At the N12 level, As$_3$Au$_6$Cs$_2$Rb$_4$Sb (space group Pm, #6) shows a volume of 31.7 Å³/atom.

At the HSE level, rhombohedral GaLaO$_3$ shows a volume of 11.7 Å³/atom. In the lab, it shows a volume of 11.91 Å³/atom (diffraction).